Crystal & Space group & System & experimental value & Functional & Remark & Electron affinity χ [eV] \\
\hline
SbVC2 & R3m & sheet, 3 layers & - & PBE+D3(BJ) & doubtful & 5.59 \\
monoclinic InAl$_3$As$_4$ (010) surface & Cm & 10.2 Å film & - & PBEsol & - & 3.97 \\
hexagonal BiTeI & P6$_3$mc & isolated sheet, 1 layer & - & PBE+D3(BJ) & doubtful & 3.92 \\
Sn$_3$SSe$_5$ & - & P incorporated on the Se sublattice (site 4 of 5) in a sheet, 1 in 15 & - & HSE06 & doubtful & 6.11 \\
NbP & I41md & (110) surface, 12.9 Å film & - & r2SCAN & - & 3.84 \\
SnO$_2$ & - & isolated sheet & - & PBE+D3(BJ) & - & 6.10 \\
PbBr2 & Cmce & sheet, 1 layer & - & r²SCAN+rVV10 & - & 4.07 \\
orthorhombic HInO$_2$ (100) surface & Pmn2$_1$ & 9.9 Å film & - & AM05 & - & 4.75 \\
tetragonal SnSiO$_4$ (100) surface & I-4 & 5.3 Å film & - & PBE & - & 5.23 \\
moganite (SiO2) & C2/c & (001) surface, 13.7 Å film & SiO2 (amorphous): electron affinity = 0.9 eV (298 K) & TPSS & - & 4.47 \\
AlNbO4 & Pbcn & (010) surface, 16.9 Å film & - & PBE0 & - & 3.33 \\
tetragonal RbKBrI (110) surface & P4/mmm & 7.1 Å film & - & HSE03 & - & 1.59 \\
Al3NPAs & P3m1 & (11-20) surface, 3.7 Å film & - & PBEsol & - & 3.89 \\
rhombohedral PbSnSeTe (11-20) surface & R3m & 6.6 Å film & - & PBE & - & 3.97 \\
beta-Si3N4 & P63/m & (0001) surface, 4.4 Å film & Si3N4 (amorphous): electron affinity = 2.1 eV & LDA & - & 4.81 \\
M'-YTaO4 & P2/c & (010) surface, 10.8 Å film & - & PBE & - & 3.35 \\
rhombohedral Hg$_2$STe (11-20) surface & R3m & 4.3 Å film & - & PBE+D3 & - & 3.81 \\
wurtzite CdTe (11-20) surface & P6$_3$mc & 11.7 Å film & CdTe (F-43m): electron affinity = 4.28 eV & BLYP & - & 3.78 \\
LiCaP & P-62m & (10-10) surface, 6.0 Å film & - & r2SCAN & - & 2.10 \\
cubic C (111) surface & Fd-3m & 10.3 Å film, hydrogen-capped & - & LDA & - & 1.00 \\
rhombohedral ScAlN$_2$ (11-20) surface & R-3m & 6.1 Å film & - & PBEsol & - & 2.66 \\
MoS$_2$ & - & isolated sheet, under +1.2% of biaxial strain in its plane & - & PBEsol & - & 4.38 \\
monoclinic W$_2$MoS$_4$Se$_2$ & Cm & isolated sheet, 2 layers & - & LDA & doubtful & 4.23 \\
trigonal BaNa$_2$S$_2$ (11-20) surface & P-3m1 & 13.6 Å film & - & PBEsol & - & 1.93 \\
rhombohedral Al$_2$O$_3$ (11-20) surface & R-3 & 9.6 Å film & Al2O3 (amorphous): electron affinity = 3 eV & BLYP+D3(BJ) & - & 3.27 \\
SnPtS2Se2 & Pm & sheet, 1 layer & - & HSE06@PBE & doubtful & 4.33 \\
rhombohedral Al$_2$CTe (11-20) surface & R3m & 7.3 Å film & - & WC & - & 3.78 \\
trigonal LuCuS$_2$ (11-20) surface & P3m1 & 3.8 Å film & - & PBEsol & - & 3.19 \\
ilmenite-type ZnTiO3 & R-3 & (11-20) surface, 10.1 Å film & - & PBE & - & 4.43 \\
Ba2LaNbO6 & C2/m & (010) surface, 9.2 Å film & - & PW91 & - & 3.00 \\
monoclinic H$_4$FeO$_2$Cl$_2$ (110) surface & C2/m & 17.3 Å film & - & PBE & - & 3.99 \\
tetragonal γ-LiAlO$_2$ (001) surface & - & 7.8 Å film & - & HSE06 & - & 2.07 \\